DFT results

| crystal | space group | case | experiment | functional | remark | calculated bandgap energy [eV] |
|---|---|---|---|---|---|---|
| Sr3ZrTi2O9 | No. 164 | under uniaxial strain of -1.5% in the [0001] direction | - | PBE | - | 2.18 |
| AlB3N4 | No. 25 | - | - | PBE+D3(BJ) | - | 2.43 |
| Ti2CoAl3 | No. 99 | at 5 GPa | - | WC | - | 0.00 |
| Na2In2GeS6 | Cc | +0.75% uniaxial strain along [100] | unstrained Na2In2GeS6 (Cc): band gap 3.17 eV (powder, 298 K, UV-vis diffuse reflectance) | mBJ | - | 3.47 |
| BaSrSn2S6 | No. 187 | - | - | LDA | - | 0.00 |
| ZrTiS2Se2 | No. 156 | -4.5% (0001) biaxial strain, out-of-plane dimension fixed | - | HSE06 | - | 0.00 |
| gallium nitride (GaN) | - | using the AlN cell parameters | unstrained GaN (wurtzite, P63mc): band gap 3.39 eV (298 K) | GW (G0W0@PBE) | - | 3.48 |
| HCoO2 | No. 58 | - | - | HSE03 | - | 3.13 |
| GdScFe4 | No. 216 | at 12 GPa | - | r2SCAN | not the ground state | 0.00 |
| Mg2In2O5 | No. 12 | - | - | PBEsol+D3(BJ) | - | 1.60 |
| Zn2ScAl3O8 | No. 166 | - | - | HSE06 | - | 5.44 |
| zinc telluride (ZnTe) | - | - | band gap 2.26 eV (cubic, 300 K) | PBE+D3 | - | 1.17 |
| Sc6AlN7 | No. 166 | - | - | PBEsol | - | 0.00 |
| BaSrHf2O6 | No. 123 | - | - | HSE06@PBE | - | 5.47 |
| BaNiS2 | No. 129 | under uniaxial strain of -2% in the [110] direction | - | vdW-DF2 | - | 0.00 |
| CdSiN2 | No. 187 | - | - | PBEsol | - | 0.00 |
| α-silicon nitride | - | +1% equibiaxial strain in (0001) | unstrained Si3N4 (P31c): optical gap 5.6 eV (powder, diffuse reflectance edge) | r2SCAN0 | - | 7.07 |
| GaIn5N6 | No. 156 | -1.5% equibiaxial strain in (11-20) | - | r2SCAN | doubtful: the gap is so narrow that the bands may be crossed or inverted | 0.11 |
| LiNbO3-type zinc metagermanate | No. 161 | -2% equibiaxial strain in (0001) | - | HSE06@PBE | - | 3.68 |
| ferroelectric LiNbO3 | R3c | -0.75% biaxial strain in the (0001) plane | unstrained LiNbO3 (R3c): optical gap 3.91 eV (UV absorption edge at an absorption coefficient of 20 cm-1) | RPBE | - | 3.38 |
| K2RbBiCl6 | No. 225 | at 4.5 GPa | - | PW91 | - | 3.54 |
| ZrTiSiGe | Pmmm | - | - | BLYP | - | 0.00 |
| TaNb5AsP5 | No. 8 | shear strain of +1.5% between the [001] and [010] directions | - | PBEsol | - | 0.00 |
| YAlPAs | No. 160 | - | - | HSE06@PBE | - | 1.99 |